Computed values

Compound; Symmetry; Case; Method; Remark; Result; measured
Co₂PtSnO₄; No. 12; (001) plane strained biaxially by -0.8%; PBEsol; -; volume 11 Å³/atom; -
NiMgNa₂F₇; No. 74; -; r²SCAN; -; net moment 0.0 μB/atom; -
hexagonal InNi₂; No. 194; -; PBE; -; "density 9.075 g/cm³; mean distance to the nearest neighbour 2.539 Å; lattice constant a 4.319 Å; lattice constant c 5.259 Å; mean distance from the Ni site to its first shell of neighbours 2.750 Å"; a = 4.2 Å (NiAs type)
orthorhombic tridymite (silica); No. 20; -; BKS (force field); without LO-TO splitting; top optical phonon 1266 cm-1; SiO2 (rutile (stishovite), P42/mnm): highest zone-centre phonon 967 cm⁻¹ (Raman scattering)
cubic SRO; No. 221; -; PBEsol; -; net moment 0.3 μB/atom; SrRuO3 (orthorhombic perovskite, Pnma): saturation moment per atom 0.28 μB
rock-salt TaC; Fm-3m; +0.75% uniaxial strain along [111]; LDA; -; calculated band gap 0.0 eV; -
TiGe₂TaO₆; No. 123; at the lattice parameters of AlGe₂TaO₆; PBEsol; -; density of states within about 0.2 eV of the Fermi level 0.338 states/eV per atom; -
Ag2CoSnO4; C2/m; spins alternating (001) planes; HSE03; -; net moment 0.0 μB/atom; -
PbSi₉; No. 82; -; GFN1-xTB (tight binding); without LO-TO splitting; top optical phonon 438 cm-1; -
WNbS₄; No. 187; -; LAK; -; density of states within about 0.2 eV of the Fermi level 0.446 states/eV per atom; -
monoclinic HfO2; P21/c; -; r²SCAN; -; energy of formation -3.8 eV/atom; formation enthalpy -1145 kJ/mol (298 K, Barin thermochemical tables)
Pb₂RbCl₅; No. 140; at 3 GPa; GLLB-SC; -; mean electron mass 0.55 m_e; -
CdF2; -; sheet, +3% biaxial strain in its plane; PBE; -; "energy relative to the unstrained cell 11.32 meV/atom; mean in-plane stress, positive in tension 1.665 N/m"; -
Co₄Ir₂MoW; No. 38; sheared by +1.2% between the [001] and [100] axes; PET-OMat-S (machine-learned potential); -; "energy relative to the unstrained cell 0.715 meV/atom; shear stress 1.475 GPa"; -
copper gallium diselenide (CuGaSe₂); No. 194; (0001) plane strained biaxially by -1.5%; PBEsol; -; "energy relative to the unstrained cell 3.318 meV/atom; mean in-plane stress, positive in tension -1.546 GPa"; -
InLaMgO₄; No. 107; -; PBEsol; -; volume 13 Å³/atom; -
ZrHfSn₂O₆; No. 123; -; MACE-MPA-0 (machine-learned potential); -; volume 14 Å³/atom; -
AlGa₃PSb₃; No. 156; -; SevenNet-l3i5 (machine-learned potential); -; lowest optical phonon at the zone centre (negative if imaginary) 37.09 cm⁻¹; -
AuAgSr₂P₂; No. 187; -; PBE; -; energy of formation -0.9 eV/atom; -
CdI2-type hafnium diselenide; -; -; optB88-vdW; -; "shear modulus (Hill average) 26.41 GPa; Young's modulus (Hill average) 64.63 GPa; elastic constant C11 121.7 GPa; elastic constant C12 25.49 GPa; elastic constant C13 12.44 GPa"; -
ordered HgS₀.₅Se₀.₅; No. 115; -; rev-vdW-DF2; -; calculated band gap 0.0 eV; -
ordered W₀.₇₅Mo₀.₂₅O₃; No. 123; (110) plane strained biaxially by -1%; PBE; -; calculated band gap 0.2 eV; -
GeC; -; sheet, -0.8% uniaxial strain along a shortest lattice vector; PBE+D3; -; electron affinity 2.4 eV; -
GeZr₂O₆; No. 21; -; HSE06@PBE; -; calculated band gap 6.2 eV; -